Simulation summary

At the r2SCAN+rVV10 level, MgTeO4 (No. 14) shows a total magnetic moment per atom of 0.00 μB per atom.

According to the study of doping limits (r2SCAN+rVV10, against HSE06's band edges), Sn4TeSe3 (Pm) has an EC − EF at the n-type doping limit of 0.18 eV and a p-type doping limit above the VBM of -0.47 eV.

At the r2SCAN, harmonic level, MgSiO3 post-perovskite (Cmcm) shows a minimum optical phonon frequency at q = 0 (r2SCAN, imaginary given as negative) of 207 cm-1, a maximum Γ-point phonon frequency ω_max (r²SCAN, no non-analytic term correction) of 828 cm-1, an ω_min at cell-doubling q-points (r2SCAN, negative if imaginary) of 110 cm-1, a largest imaginary phonon frequency (r2SCAN, given as negative, 0 if none) of 0 cm-1, a highest phonon frequency calculated with r2SCAN of 948 cm-1 and a ⟨ωph⟩ (r2SCAN) of 489 cm-1. Measurements on MgSiO3 (R-3) find a highest zone-centre phonon of 802 cm⁻¹ (powder, 293 K, Raman spectroscopy).

According to DFT (r2SCAN), intermetallic Mn2Al5 (No. 194) has a bulk modulus B of 103 GPa.

At the r2SCAN+U level, NaGdCu6O8 (sodium gadolinium copper oxide) (No. 200) shows a total magnetic moment per atom of 0.00 μB per atom.

At the r2SCAN+rVV10 level, Sc3Zr2Sb3 (scandium zirconium antimonide) (No. 193) shows a V/N of 22.6 Å³ per atom.

At the r2SCAN+rVV10 level, a (10-14) slab of KYbSe2 (potassium ytterbium selenide) (No. 166) shows a surface formation energy of 0.48 J m⁻².

At the DFT (r2SCAN) level, FeCo2 (P4/mmm) shows a density ρ of 8.54 g/cm3, an energy relative to competing phases of 11 meV/atom, a cohesion energy of 4.84 eV per atom and a total DOS at the Fermi energy of 0.72 per eV per atom.

At the r2SCAN0 level, Pd8Pt7NbF48 (palladium platinum niobium fluoride) (No. 148) shows a computed bandgap energy of 0.00 eV.

According to DFT (r2SCAN), the (101) surface of ScCu5Ga7 (Imm2) has a surface formation energy of 1.03 J m⁻².

At the r2SCAN, without spin-orbit coupling, over all directions level, cubic BaSnO3 (No. 221) shows an average electron effective mass of 0.20 mₑ. In experiments on BaSnO3 (cubic perovskite, Pm-3m), the electron mass is 0.19 m_e (film, 1.6e+19 carriers per cm³, n-type doped).

At the hybrid DFT (HSE06) level, LuTaO4 (lutetium tantalum oxide) (No. 13) shows a computed direct band gap of 6.16 eV, a computed band gap with SOC of 6.02 eV, a density ρ of 9.39 g/cm3 and an energy relative to competing phases of -60 meV/atom. In the lab, LuTaO4 (phase not stated) shows a density of 9.75 g/cm³.